Computed values

1. Ti4Te5S3 (space group Cm): PBEsol+DMFT calculated VBM–CBM gap 0.0 eV
2. hexagonal lithium peroxide (space group P63/mmc), initially P63/mmc: HSE calculated VBM–CBM gap 4.4 eV; vs experiment: optical gap 3.0 eV (powder, 295 K, UV/Vis diffuse reflectance)
3. Ni3Te4 (space group R-3m), under 15 GPa pressure: HSE calculated VBM–CBM gap 0.0 eV
4. PdHf2N (space group Cmcm): HSE calculated VBM–CBM gap 0.0 eV